OFR2 run on BeGa2Te3Se (P1, #1) finished: V/N = 26.5 Å3/atom
r²SCAN run on LaNi2BiC (Cmcm, #63) finished: V/N = 18.1 Å3/atom
LDA run on argon (Ar) (Pm-3n, #223), at a pressure of 1.5 GPa finished: V/N = 26.7 Å3/atom
HISS run on ZrCdGa2 (P4/mmm, #123), at a pressure of 1.5 GPa finished: V/N = 17.9 Å3/atom
HSE run on 27R-carborundum finished: V/N = 10.3 Å3/atom; vs expt.: volume = 10.34 Å³/atom (27-layer polytype, diffraction)
HSE run on CaF2-type platinum dialuminide, uniaxial [001] strain of -3.6% finished: V/N = 17.0 Å3/atom; vs expt.: unstrained PtAl2 (Fm-3m): volume = 17.20 Å³/atom (diffraction)
GGA-PBEsol run on ZrIr2In (P4/mmm, #123) finished: V/N = 16.8 Å3/atom
r²SCAN run on Zn3Sn2SiP6 (C2) finished: V/N = 21.3 Å3/atom
MACE-MPA-0 (machine-learned potential) run on Mo7Ge (Pm-3, #200) finished: V/N = 15.5 Å3/atom
HSE run on Y3Ru2In (P4/mmm, #123), +1% equibiaxial strain in (110) finished: V/N = 22.1 Å3/atom
MS-B86bl run on TaSi (Cmcm, #63) finished: V/N = 15.1 Å3/atom
r²SCAN run on silver nickel oxide (AgNiO2) (C2/m, #12) finished: V/N = 10.7 Å3/atom; vs expt.: AgNiO2 (R-3m): volume = 11.45 Å³/atom (diffraction)
HSE run on LaRuIrP2 (I-4m2, #119) finished: V/N = 17.7 Å3/atom
PET-OMAD-S (machine-learned potential) run on WGe5C6 (C222, #21), at a pressure of 3 GPa finished: V/N = 12.1 Å3/atom
LDA run on titanium tritelluride (TiTe3) (Cmcm, #63) finished: V/N = 26.0 Å3/atom
BLYP run on PtCu (P4mm, #99) finished: V/N = 14.8 Å3/atom
r²SCAN run on CrAg8 (I4/mmm, #139) finished: V/N = 17.2 Å3/atom
GGA-PBEsol run on Cu10InSn (C2/m, #12), -1.6% equibiaxial strain in (010) finished: V/N = 12.8 Å3/atom
HSE run on BaBi2Al2O7 (R32, #155), -0.75% equibiaxial strain in (0001) finished: V/N = 17.6 Å3/atom
LDA run on KBaSc2O6 (P4/mmm, #123) finished: V/N = 13.8 Å3/atom
AM05 run on TiTa3Nb2C6 (P3m1, #156) finished: V/N = 10.8 Å3/atom
AM05 run on BaIBr (Pnma) finished: V/N = 36.9 Å3/atom
BLYP run on LaPbSbO6 (P312, #149) finished: V/N = 15.9 Å3/atom
rVV10 run on InSbS3 (Cmc21, #36) finished: V/N = 24.7 Å3/atom